{"compound": "monoclinic Zr2S2SeTe", "space_group": "Pm, monoclinic", "system": "atomically thin sheet, 1-layer slab", "method": "DFT (LDA)", "remark": "doubtful: it includes the strain energy of another functional's geometry", "heat of formation [eV per atom]": -1.3}
{"compound": "tetragonal Ti2NbN3", "space_group": "I4/mmm, tetragonal", "system": "(001) face, t_film = 12.8 Å", "method": "DFT-PBEsol", "DOS within ~0.2 eV of EF [states/eV per atom]": 0.464}
{"compound": "WMoGe2Si2", "space_group": "P4mm", "method": "DFT-PBE", "remark": "doubtful: it includes the strain energy of another functional's geometry", "heat of formation [eV per atom]": -0.2}
{"compound": "Ti2NbVSi8", "space_group": "Pmm2", "method": "MACE-MPA-0 (machine-learned potential)", "heat of formation [eV per atom]": -0.5}
{"compound": "orthorhombic WMoS3O", "space_group": "Amm2, orthorhombic", "method": "DFT-r2SCAN", "volume per atom [Å3/atom]": 16}
{"compound": "tetragonal MnPdNiAl", "space_group": "P4mm, tetragonal", "method": "DFT-PBE", "remark": "without LO-TO splitting", "highest Γ-point phonon frequency [1/cm]": 302}
{"compound": "monoclinic Ga4PAsSb2", "space_group": "Cm, monoclinic", "system": "(010) face, t_film = 8.3 Å", "method": "RPBE", "conduction band minimum below the vacuum level [eV]": 3.7}
{"compound": "orthorhombic Sr2PdO3", "space_group": "Immm, orthorhombic", "system": "(001) face, t_film = 12.7 Å", "method": "HSE06@PBE", "calculated minimum direct band gap [eV]": 2.206}
{"compound": "Rb2PbCl6", "space_group": "Fm-3m", "system": "neutral Rb vacancy, 36-atom cell", "method": "DFT-PBEsol", "remark": "doubtful", "net spin magnetisation per cell [Bohr magnetons]": 0.990}
{"compound": "rhombohedral TlIn", "space_group": "R-3m, rhombohedral", "system": "cadmium-on-thallium substitution (CdTl), site fraction 1/16", "method": "LAK", "remark": "doubtful", "DOS within ~0.4 eV of EF [states/eV per atom]": 0.638}
{"compound": "orthorhombic NaLiC2", "space_group": "Imm2, orthorhombic", "system": "(100) face, t_film = 8.1 Å", "method": "DFT-PBEsol", "conduction band minimum below the vacuum level [eV]": 1.1}
{"compound": "4H-Cu", "system": "(10-10) face, t_film = 8.9 Å", "method": "rSCAN", "remark": "doubtful: it includes the strain energy of another functional's geometry", "surface energy per unit area [J m⁻²]": 1.6, "expt.": "Cu (Fm-3m): mean surface energy 1.72 J/m² (at melting point)"}
{"compound": "monoclinic NiPS3", "space_group": "C2/m, monoclinic", "system": "neutral sulfur vacancy defect (VS) (site 2 of 2), 30-atom supercell", "method": "rVV10", "maximum host-atom displacement [Å]": 0.329}
{"compound": "rhombohedral PdZn", "space_group": "R-3m, rhombohedral", "system": "(11-20) face, t_film = 7.1 Å", "method": "DFT-PBEsol", "remark": "doubtful: it includes the strain energy of another functional's geometry", "surface energy per unit area [J m⁻²]": 1.5}
{"compound": "MnP-type IrSi", "method": "rev-vdW-DF2", "DOS within ~0.2 eV of EF [states/eV per atom]": 0.406}
{"compound": "rock-salt ZnO", "system": "(110) face, t_film = 15.1 Å", "method": "PET-OMAD-S (machine-learned potential)", "surface energy per unit area [J m⁻²]": 1.6}
{"compound": "cristobalite-type GeO2", "space_group": "P41212, tetragonal", "method": "PET-MAD-S 1.6 (machine-learned potential)", "volume per atom [Å3/atom]": 15, "expt.": "GeO2 (P42/mnm): volume 9.21 Å³/atom (diffraction)"}
{"compound": "rhombohedral Li2ClI", "space_group": "R-3m, rhombohedral", "system": "(11-20) face, t_film = 8.0 Å", "method": "RPBE", "conduction band minimum below the vacuum level [eV]": 1.6}
{"compound": "hexagonal SnSSe", "space_group": "P63mc, hexagonal", "system": "atomically thin sheet, 4-layer", "method": "DFT (LDA)", "calculated band gap [eV]": 0.3, "expt.": "SnSSe (alloy, P-3m1): band gap 1.59 eV (nanostructure, diffuse reflectance)"}
{"compound": "rhombohedral NaNbO3", "space_group": "R3c, rhombohedral", "system": "(11-20) face, t_film = 5.4 Å", "method": "PET-OMat-S+D3(BJ) (machine-learned potential)", "surface energy per unit area [J m⁻²]": 0.9}
{"compound": "AsSbSeTe2", "space_group": "C2", "system": "I substituting for Se (next to 2 As and 4 Sb), 1 in 6", "method": "MACE-MPA-0 (machine-learned potential)", "substitution energy [eV]": 0.0}
{"compound": "monoclinic Mg2Be4P3N", "space_group": "Cm, monoclinic", "system": "(010) face, t_film = 7.0 Å", "method": "DFT-PBEsol", "conduction band minimum below the vacuum level [eV]": 3.5}
{"compound": "orthorhombic PtGe2", "space_group": "Pnnm, orthorhombic", "system": "(001) face, t_film = 7.3 Å", "method": "DFT-PBEsol", "work function Φ [eV]": 4.7}
{"compound": "tetragonal NiIr", "space_group": "P4/mmm, tetragonal", "system": "(110) face, t_film = 3.8 Å", "method": "SevenNet-0 (machine-learned potential)", "surface energy per unit area [J m⁻²]": 2.0}